Simulation summary

| compound | space group | system | functional | remark | result | experimental value |
|---|---|---|---|---|---|---|
| ZrS5 | Cmcm | - | rev-vdW-DF2 | doubtful | reflectance at 589 nm 37.62 %; imaginary part of the refractive index at 589 nm 1.597 | - |
| Ni4Al | I4/m | - | r²SCAN | - | ΔHf -0.3 eV atom⁻¹ | - |
| YTi2Ru3 | P4/mmm | - | MACE-MPA-0 (machine-learned potential) | - | compression modulus 164 GPa | - |
| Zn2SnSiO6 | R3 | - | rigid-ion Morse (force field) | - | min. optical phonon freq. at Γ (imag. as negative) 134.6 cm-1 | - |
| Sc4Pt2PdCu | R-3m | - | BEEF-vdW | doubtful: it includes the strain energy of another functional's geometry | ΔHf -0.9 eV atom⁻¹ | - |
| Co3Zn4 | R-3m | - | r²SCAN | doubtful: the cells may differ in a second way, such as a distortion that only some of them made, so their differences needn't come from the stated change | mass density 8.361 g/cm3; mean distance to the closest neighbouring atom 2.468 Å; a-axis lattice constant 4.101 Å; lattice constant c 17.93 Å; mean first-shell distance ⟨R⟩ for the Co site 2.627 Å | - |
| ZnSeO4 | I4_1/a | uniaxially strained by -0.75% along [100] | rev-vdW-DF2 | - | V/N 12 A^3/atom | - |
| CaFeOTe | P2_1/m | - | TASK | - | total magnetic moment per atom 0.0 μ_B/atom | - |
| Pt2Al3 | P-3m1 | - | MEAM (force field) | - | V/N 16 A^3/atom | - |
| Ta3Y2S6 | R32 | - | PET-MAD-S 1.6 (machine-learned potential) | without LO-TO splitting | highest Γ-point phonon frequency 362 cm-1 | - |
| Si3GeC2 | Cmc2_1 | - | HSE06 | - | electron effective mass 0.29 m0 | - |
| CdZnSSe | R3m | in the unit cell of MgZnSSe | HSE06@PBE | - | computed minimum direct band gap 2.306 eV | Cd0.5Zn0.5S0.5Se0.5 (wurtzite, P63mc): band gap = 2.45 eV (film, 300 K, optical transmission) |
| W3GaC2 | P6_3/mmc | -0.8% biaxial strain parallel to (0001) | HSE06 | - | near-Fermi-level density of states (DOS, window half-width ≈ 0.4 eV) 0.477 states/eV per atom | - |
| Fe3Ni7 | C2/m | +1.5% biaxial strain parallel to (001) | HSE06 | - | total magnetic moment per atom 1.6 μ_B/atom | unstrained Fe0.3Ni0.7 (alloy, Fm-3m): saturation moment per atom = 1.26 μB (magnetisation) |
| SnPtS4 | P2/c | - | HSE06 | - | V/N 22 A^3/atom | - |
| ScPdCu3Ni | R3m | - | LDA | - | near-Fermi-level density of states (DOS, window half-width ≈ 0.2 eV) 0.424 states/eV per atom | - |
| C13H10N4S5 | C2 | - | r2SCAN+D3(BJ) | - | mass density 1.617 g/cm3; mean distance to the closest neighbouring atom 1.233 Å; a-axis lattice constant 21.54 Å; b 5.523 Å; lattice constant c 6.919 Å; angle between the a and c axes of the conventional cell 107.4 ° | - |
| Cs4Sr2Cl4IBr3 | Amm2 | - | DD-RSH-CAM | doubtful | reflectance at 589 nm 4.996 %; index of refraction n for 589 nm light 1.576; imaginary part of the refractive index at 589 nm 0.000; imaginary part of the refractive index at 193 nm 0.000 | - |
| Ba2YZrO6 | C2/m | at 15 GPa | LDA | doubtful: the average over energy may be far from the value at the Fermi level itself, and can even change the other way | near-Fermi-level density of states (DOS, window half-width ≈ 0.2 eV) 1.028 states/eV per atom | - |
| Bi2Sb2STe5 | P2/m | +1.5% biaxial strain parallel to (001), zero out-of-plane strain | LDA | doubtful: the gap is so narrow that the bands may be crossed or inverted | computed electronic band gap 0.1 eV | - |
| wurtzite BeSe | P6_3mc | - | WC | - | computed minimum direct band gap 3.947 eV | BeSe (zincblende, F-43m): smallest direct gap = 5.5 eV (direct gap at zone centre) |
| NiAgB2Br8 | P-3m1 | - | r²SCAN | - | V/N 27 A^3/atom | - |
| C44H34N2O6 | P-1 | - | HSE06+D3(BJ) | - | computed minimum direct band gap 1.447 eV | - |
| Ta6FeP2 | P-62m | [1-100], [11-20] shear strain component = +3.38% | HSE06 | - | near-Fermi-level density of states (DOS, window half-width ≈ 0.2 eV) 0.534 states/eV per atom; strain energy per atom 5.901 meV per atom; shear stress component 3.695 GPa | - |